DFT results

rhombohedral perovskite AlLaO₃ by PBE0 → G_iso 107 GPa, polycrystalline Young's modulus E 273 GPa, isotropic Poisson's ratio 0.273, second-order elastic constant C11 351 GPa, second-order elastic constant C12 142 GPa, second-order elastic constant C13 105 GPa; vs lab value: C11 337 GPa (Brillouin scattering and ultrasound), C12 151 GPa (Brillouin scattering and ultrasound), C13 93 GPa (Brillouin scattering and ultrasound)
CCr₂Ge MAX phase by r²SCAN → compression modulus 93 GPa; vs lab value: bulk modulus 169 GPa (anvil cell compression)
cubic ILi by DFT-LDA → theoretical direct gap E_g^dir 4.50 eV; vs lab value: band gap 6.4 eV
alpha-B₄CaO₇ by optB86b-vdW → a 7.788 Å, length of lattice vector b 9.898 Å, lattice parameter c 14.425 Å, crystallographic angle β 121.68 deg
AgAuTe4 in P2/c by rev-vdW-DF2 → compression modulus 37 GPa; vs lab value: bulk modulus 41.1 GPa (low-pressure monoclinic P2/c, single crystal, 300 K, high-pressure XRD)
fluorite O₂Th by optB88-vdW → mean atomic volume 14.8 Å^3/atom; vs lab value: volume 14.57 Å³/atom (diffraction)
B₂Ni₃O₆ kotoite by PBE0 → electronic contribution to the dielectric constant 3.59
Ag₅CsTe₃ in P4₂/mnm, no. 136 by r²SCAN → a 14.800 Å, lattice parameter c 4.604 Å; vs lab value: a = 14.67, c = 4.6 Å
CsCl-type ITl by r²SCAN+D3 (remark: without LO-TO splitting) → highest optical phonon frequency at Γ 31 cm^-1; vs lab value: zone-centre TO phonon 52 cm⁻¹ (CsCl type)
D023 Al₃Hf by GGA-PBEsol → heat of formation -0.41 eV atom⁻¹; vs lab value: formation enthalpy -148 kJ/mol (give or take 0.021, at 300 K, by direct drop calorimetry)
β-FeB in Pnma by DFT-LDA → G_iso 139 GPa, polycrystalline Young's modulus E 366 GPa, isotropic Poisson's ratio 0.321, second-order elastic constant C11 414 GPa, second-order elastic constant C12 327 GPa, second-order elastic constant C13 224 GPa; vs lab value: Young's modulus 343 GPa (298 K), Poisson's ratio 0.15
CdIn₂S₄ in Fd3̄m, no. 227 by optB88-vdW → heat of formation -0.67 eV atom⁻¹
tetrahedrite Cu₁₂S₁₃Sb₄ by BEEF-vdW → mean atomic volume 20.0 Å^3/atom; vs lab value: volume 19.00 Å³/atom (295 K, diffraction)
wurtzite GaN in P63mc by LAK → heat of formation -0.65 eV atom⁻¹; vs lab value: formation enthalpy -130 kJ/mol (a quantity whose measured values have been debated)
spinel Cr₂HgS₄ by DFT-LDA (remark: without LO-TO splitting) → highest optical phonon frequency at Γ 391 cm^-1
Cs2ZnGe3S8 in P21/c by RPBE (remark: it relaxed far from the starting structure) → heat of formation -0.72 eV atom⁻¹
rhombohedral perovskite AlO₃Pr by MS2 → heat of formation -3.38 eV atom⁻¹
Ba₂NiO₆W in Fm3̄m, no. 225 by HSE06+D3 → mean atomic volume 12.8 Å^3/atom; vs lab value: volume 13.11 Å³/atom (diffraction)
Sr(N3)2 in Fddd by BLYP → mean atomic volume 16.1 Å^3/atom
B₁₂Zr in Fm3̄m, no. 225 by PET-OMat, Reuss's bound at 300 K, on a structure that the potential relaxed and DFT didn't → compression modulus 231 GPa; vs lab value: bulk modulus 234 GPa (from elastic constants measured at low temperature)
TbB4 in P4/mbm by LAK → mean atomic volume 10.3 Å^3/atom; vs lab value: volume 10.25 Å³/atom (diffraction)
α-PdTi by r²SCAN0 → mean atomic volume 15.5 Å^3/atom; vs lab value: PdTi (Pm-3m): volume 16.08 Å³/atom (diffraction)
trigonal CsNO₃ by r²SCAN+D3 → mean atomic volume 17.2 Å^3/atom; vs lab value: volume 18.00 Å³/atom (diffraction)
Ru2VSi in Fm-3m by r²SCAN+D4 (remark: in its own antiferromagnetic order) → net magnetic moment μ 0.00 Bohr magnetons per atom
Li2CdGeS4 in Pmn21 by GGA-PBE → mean atomic volume 21.9 Å^3/atom; vs lab value: volume 21.10 Å³/atom (296 K, diffraction)
BiTeCl in P63mc by DFT-LDA → a 4.202 Å, lattice parameter c 12.100 Å; vs lab value: a = 4.241 Å
monoclinic GaTe in C2/m, no. 12 by vdW-DF-cx (remark: without LO-TO splitting) → highest optical phonon frequency at Γ 275 cm^-1; vs lab value: highest zone-centre phonon 284 cm⁻¹ (Raman scattering)
L12 Rh₃Ti by r²SCAN → speed of sound for longitudinal waves 6.41 km s⁻¹, transverse speed of sound 3.61 km s⁻¹, Θ_D 493 K; vs lab value: Debye temperature 526 K (calorimetric)
BaFe2Se3 in Pnma by PBE+U → speed of sound for longitudinal waves 2.80 km s⁻¹, transverse speed of sound 1.45 km s⁻¹, Θ_D 158 K; vs lab value: Debye temperature 205 K (orthorhombic, double chains of edge-sharing FeSe4 tetrahedra, single crystal, calorimetric, heat capacity)
MnO₄W in P2/c, no. 13 by vdW-DF2 → mean atomic volume 12.2 Å^3/atom; vs lab value: volume 11.58 Å³/atom (diffraction)
NaO₄V₂ in C2/c, no. 15 by HSE → theoretical bandgap 1.43 eV
double perovskite Ba₂GdNbO₆ in I4/m, no. 87 by PBE+D3 → mean atomic volume 15.3 Å^3/atom; vs lab value: volume 15.33 Å³/atom (diffraction)